DFT results

1. NbWMo (space group P3m1), -3% biaxial strain in the (0001) plane: PET-OMat-S (machine-learned potential) cell volume per atom 16 Å3/atom
2. AuBiTe2O8 (space group P2): DFT-PBEsol (remark: doubtful) formation energy per atom -0.9 eV atom⁻¹
3. manganese selenide (space group P63/mmc), +2.4% biaxial strain in the (11-20) plane: DFT-PBEsol (remark: not the ground state) cell volume per atom 18 Å3/atom; vs measured: unstrained MnSe (P63mc): volume = 24.70 Å³/atom (diffraction)
4. TaNbSe3 (space group P21/m), at 4 GPa: DFT-PBE lattice parameter a 6.519 angstrom, b-axis lattice constant 3.379 angstrom, c lattice constant 9.120 angstrom, mass density 8.686 g/cc, average distance from each atom to its closest neighbor 2.568 angstrom, minimum first-shell coordination distance d_min of Se 2.522 angstrom
5. Ba3CaMn4F16 (space group Cm): PBE+U cell volume per atom 16 Å3/atom
6. Ga2SeS (space group P63mc): revPBE+D3 cell volume per atom 24 Å3/atom
7. ordered Si0.5Ge0.5 (space group Cm), -1.6% biaxial strain in the (010) plane: DFT-HSE06 calculated smallest valence-to-conduction band gap at the same k-point 1.512 eV
8. MnTi2P2O10 (space group Fdd2): PBE+U lattice parameter a 11.49 angstrom, b-axis lattice constant 16.38 angstrom, c lattice constant 7.286 angstrom